Computed values

Crystal  Space group  Functional  Result  experiment
Sb2O5  C2/c  HSE  atomic volume 11.5 Å³ per atom  volume = 11.37 Å³/atom (diffraction)
hexacelsian (BaAl2Si2O8)  P-3  r²SCAN  density 3.28 g/cm^3; E_compound − E_competing phases -47 meV atom⁻¹; atomisation energy per atom 6.45 eV atom⁻¹  BaAl2Si2O8 (celsian, C2/c): density = 3.37 g/cm³ (given as specific gravity)